Formula  Symmetry  System  measured  Functional  Remark  Result
skippenite (Bi₂Se₂Te)  R3̄m  under biaxial strain of +3% in the (112̄0) plane  -  HSE06+D3  -  effective mass of electrons 0.16 m_0
BaSrPdAg3Ga4  I212121  +4.5% uniaxial strain along [001]  -  DFT (PBEsol)  -  average volume per atom 21.5 Å³ per atom
SrCuPb  P63/mmc  on the lattice of SrCuGe  -  rev-vdW-DF2  -  N(E) within ~0.2 eV of E_F 0.593 states/eV per atom
Mg3Sn3Se4Te2  C2/m  -  -  HSE06 hybrid DFT  -  computed band gap 0.00 eV
Sr2MgTe3  P-3m1  -  -  DFT-LDA  -  ΔH_f -1.43 eV/atom
tetragonal AlSc₂YC  P4/mmm  -  -  DFT-LDA  -  N(E) within ~0.2 eV of E_F 0.321 states/eV per atom
trigonal W₂SSe₃  P3m1  -  -  DD-r2SCANH  -  computed E_g (direct) 1.717 eV
Sc2ZrAs3  I4/mmm  -  -  HSE06 hybrid DFT  -  computed band gap 0.00 eV
C7H13Cl2N  P212121  -  volume 9.96 Å³/atom (293 K, diffraction)  r2SCAN+D3(BJ)  -  average volume per atom 9.2 Å³ per atom
monoclinic Hf₃Si₅Ge  C2  -  -  DFT (PBEsol)  without LO-TO splitting  highest-frequency Γ mode without LO–TO splitting 352 cm-1
trigonal Cd₂Ag₂ScLaP₄  P3m1  -  -  PET-OMAD-S (machine-learned potential)  -  ΔH_f -0.63 eV/atom
cubic GaNiPtLi  F4̄3m  -  -  PET-OMat-S (machine-learned potential)  -  ΔH_f -0.55 eV/atom